According to GGA-PBEsol, NiRhAl2 (space group P3m1) has an elastic constant C13 of 91.73 GPa, an elastic constant C33 of 325.1 GPa, an elastic constant C44 of 50.92 GPa, a Drude plasma energy (mean over directions) of 4.972 eV, a Drude plasma energy (in the basal plane) of 5.603 eV and a Drude plasma energy (along c) of 3.373 eV.

At the RPA@r2SCAN level, MgTiCu4 (space group F-43m) shows a formation energy of -0.05 eV per atom.

At the EV93 level, InPO2S2 (space group P1) (remark: doubtful) shows an electron effective mass of 0.65 electron masses.

At the GGA-PBEsol level, Be5Ti (space group P6/mmm) (remark: without LO-TO splitting) shows a highest zone-center phonon of 778 cm⁻¹.

According to r²SCAN, BaPtZn2Ga (space group I4mm) has a volume of 21.4 Å³ per atom.

At the HSE12s level, NaLiCu2S2 (space group Imm2) shows an electron effective mass of 0.23 electron masses.

According to GGA-PBEsol, Ti3TaN2 (space group Imm2) has a shear modulus (Hill average) of 91.05 GPa, a Young's modulus (Hill average) of 238.9 GPa, a Drude plasma energy (mean over directions) of 3.234 eV, a resistivity times mean free path, ρλ (mean over directions) of 15.83 10⁻¹⁶ Ω m², a Poisson's ratio (Hill average) of 0.312 and a longitudinal speed of sound in a polycrystal of 6.545 km/s.

At the r²SCAN level, MoNb2Si2 (space group P4/mbm) shows a density of states within about 0.2 eV of the Fermi level of 0.555 states/eV per atom.

At the HSE level, Ti2CO (space group R3m) shows a formation energy of -1.85 eV per atom.

At the BEEF-vdW level, In2Ga3N5 (space group I-4m2) shows an electron effective mass of 0.05 electron masses.

At the r²SCAN level, Cd8S5Te3 (space group P3m1) (remark: without LO-TO splitting) shows a highest zone-center phonon of 286 cm⁻¹.

According to r²SCAN, BeHgZnS3 (space group Imm2) (+1.5% biaxial strain parallel to (100)) has a volume of 19.9 Å³ per atom.

At the r2SCAN+D3(BJ) level, Cd2GeSiN4 (space group I-4) shows a formation energy of -0.46 eV per atom.

At the SevenNet-0+D3(BJ) (machine-learned potential) level, NaGaGe (space group P63/mmc) (remark: doubtful: it relaxed to a cell whose proportions differ from the given one's by over 8%) shows an elastic constant C44 of 11.72 GPa, a Poisson's ratio (Hill average) of 0.330, a longitudinal speed of sound in a polycrystal of 3.538 km/s, a transverse speed of sound in a polycrystal of 1.784 km/s and an elastic Debye temperature of 212.6 K.

According to GGA-PBEsol, zinc-blende beryllia (-1% biaxial strain parallel to (110)) has a volume of 6.7 Å³ per atom. When unstrained BeO (P63mc) is measured, the volume is 6.90 Å³/atom (diffraction).

According to rMS-RPBEl, Heusler MnPd2In (pressure: 5 GPa) has a magnetic moment of 1.10 μB per atom.

According to LAK, Mg2AuN (space group R3m) has a density of states within about 0.2 eV of the Fermi level of 0.134 states/eV per atom.

At the MACE-MPA-0 (machine-learned potential) level, Rh2CuAl5 (space group Pm) shows a bulk modulus of 136 GPa.

According to GGA-PBEsol, In2Al2P3N (space group Pmm2) has a lowest optical phonon at the zone centre (negative if imaginary) of 56.06 cm⁻¹, a mean lattice thermal conductivity at 300 K of 16.63 W/(m K) and a mean lattice thermal conductivity at 300 K with a single isotope of each element of 16.66 W/(m K).

According to GGA-PBEsol, SrPb2Te3 (space group Immm) has a calculated band gap of 1.18 eV.

According to HSE, MgSbO2F (space group P21/m) (+1% uniaxial strain parallel to [001]) has a calculated band gap of 4.38 eV.

At the GGA-PBEsol level, Pt3Pd2Cu (space group P-3m1) shows a resistivity times mean free path, ρλ (in the basal plane) of 4.540 10⁻¹⁶ Ω m², a resistivity times mean free path, ρλ (along c) of 7.966 10⁻¹⁶ Ω m², a Poisson's ratio (Hill average) of 0.367, a longitudinal speed of sound in a polycrystal of 4.492 km/s, a transverse speed of sound in a polycrystal of 2.060 km/s and an elastic Debye temperature of 284.7 K.

At the GGA-PBEsol level, Ta3N5 (space group Cmcm) (+0.75% biaxial strain in the (010) plane) shows a lowest optical phonon at the zone centre (negative if imaginary) of 83.99 cm⁻¹, a mean lattice thermal conductivity at 300 K of 12.09 W/(m K) and a mean lattice thermal conductivity at 300 K with a single isotope of each element of 12.09 W/(m K).

At the GGA-PBEsol level, Ti2TaNbCu8 (space group C2/m) (+2% biaxial strain parallel to (010)) shows a density of states within about 0.4 eV of the Fermi level of 0.442 states/eV per atom, an energy relative to the unstrained cell of 11.51 meV/atom and a mean in-plane stress, positive in tension of 6.925 GPa.

At the SevenNet-l3i5 (machine-learned potential) level, CaNi4O8 (space group R-3m) (+0.5% biaxial strain in the (0001) plane) shows a volume of 12.3 Å³ per atom.

At the GW (G₀W₀@r2SCAN) level, InAl4N5 (space group I-4) shows a calculated smallest direct gap of 4.378 eV. When Al0.8In0.2N (alloy, P63mc) is measured, the band gap is 4.24 eV (film, along c, 300 K, spectroscopic ellipsometry).

At the r2SCAN+SOC level, HfZrMo2Ge2 (space group I4mm) shows a volume of 17.5 Å³ per atom.

At the HSE level, Ba2Ge3Si (space group P-6m2) shows a density of states within about 0.2 eV of the Fermi level of 0.460 states/eV per atom.

At the r²SCAN level, AgCuSc2Se4 (space group I-42m) (+1.5% uniaxial strain parallel to [001]) (remark: without LO-TO splitting) shows a highest zone-center phonon of 273 cm⁻¹.

According to PET-OMat-S (machine-learned potential), In2BN2P (space group Imm2) (remark: without LO-TO splitting) has a highest zone-center phonon of 873 cm⁻¹.

According to r2SCAN+SOC, MoPt2 (space group Immm) (+0.8% biaxial strain in the (100) plane) has a density of states within about 0.2 eV of the Fermi level of 0.610 states/eV per atom, a mean Fermi velocity of 5.040 10⁵ m/s, an energy relative to the unstrained cell of 3.368 meV/atom and a mean in-plane stress, positive in tension of 4.408 GPa.

According to PET-MAD-S 1.6 (machine-learned potential), AlInGaBSb4 (space group Pm) has a bulk modulus of 55 GPa.